DFT results

Calculations on monoclinic ordered Hf₀.₅Ti₀.₅VSi₄ (space group Cm) with r²SCAN yield an atomic volume of 14.1 Å3/atom.
Calculations on trigonal HgCd₅Se₂Te₄ (space group P3m1) with Stillinger-Weber (force field) yield an atomic volume of 31.8 Å3/atom.
Calculations on cubic InFeO₃ (space group Pm3̄m) with PBE+U (remark: doubtful) yield an atomic volume of 11.4 Å3/atom. Measurements on InFeO3 (P63/mmc) find a volume of 11.67 Å³/atom (296 K, diffraction).
With MACE-MPA-0 (machine-learned potential), we obtain for ZrMoN2 (space group P-6m2) an atomic volume of 13.0 Å3/atom.